DFT results

Task: estimate the r2SCAN result for cubic Li2NiAl [F-43m].
Answer: modulus of rigidity 37 GPa and Young's modulus 95 GPa

Q: What does r2SCAN+rVV10 give for the (100) surface of HgZn4BeTe6 [Cm]?
A: The E_surf is 0.4 J m-2.

Q: What does HSE06 give for rhombohedral Lu6WO12 [R-3]?
A: The computed direct band gap is 4.59 eV, the ρ is 9.68 g cm⁻³ and the energy above the convex hull of competing phases is -8 meV per atom.

Q: What does HSE06 give for AgTaF6 [P42/mcm]?
A: The computed direct band gap is 5.56 eV and the computed band gap in the presence of spin-orbit coupling is 5.40 eV.

Q: What does r2SCAN give for orthorhombic V3AsN [Cmcm]?
A: The bulk modulus B is 158 GPa.

Task: estimate the r2SCAN+rVV10 result for monoclinic HfSn2O4 [P2_1/c].
Answer: ρ 7.73 g cm⁻³, energy above the convex hull of competing phases 45 meV per atom and cohesive energy (E_coh) 6.02 eV/atom

Task: estimate the r2SCAN+rVV10 result for monoclinic KLa(O2)2 [C2/m].
Answer: E_f -2.0 eV/atom

Task: estimate the r2SCAN result for monoclinic LiLaYTaO6 [Pc].
Answer: total magnetic moment per atom 0.0 μ_B/atom

Q: What does r2SCAN give for hexagonal Mn3Fe2Si3 [P6_3/mcm]?
A: The largest local moment is 3.21 Bohr magnetons, the saturation magnetisation μ_0M_s is 1.54 T, the abs((N_↑ − N_↓)/(N_↑ + N_↓)) at E_F is 21 % and the ferromagnetic stabilization energy relative to the lowest competing magnetic order is 18 meV per magnetic atom.

Task: estimate the r2SCAN result for the (110) surface of RbGaSe2 [I4/mcm] (remark: may be polar).
Answer: E_surf 0.9 J m-2

Task: estimate the PET-OMat, in a cluster expansion on structures that the potential relaxed and DFT didn't result for tetragonal SmRuGe [P4/nmm] (pair: Ge Ru) (remark: or higher).
Answer: disordering temperature T_dis (MLIP-CE) 4000 K and temperature at which the structure becomes fully disordered in a cluster expansion trained on machine-learning potential energies 4000 K

Experiment gives LaNbO4 (C2/c) a volume of 13.85 Å³/atom (diffraction).
Q: What does r2SCAN+rVV10 give for tetragonal LaNbO4 [I4_1/amd]?
A: The volume per atom is 16 Å^3/atom.

Q: What does r2SCAN+rVV10 give for a neutral niobium vacancy (VNb) in tetragonal NbPdTe4 [P4/mcc]?
A: The vacancy-induced Δμ_tot is 0.00 Bohr magnetons.

Q: What does r2SCAN give for hexagonal MgB [P6_3/mmc]?
A: The total magnetic moment per atom is 0.0 μ_B/atom.

Task: estimate the r2SCAN result for a tetragonal Nb2Re(001) slab [I4/mmm].
Answer: E_surf 3.1 J m-2

Q: What does r2SCAN+rVV10 give for RaTiO3 [P63/mmc]?
A: The volume per atom is 14 Å^3/atom.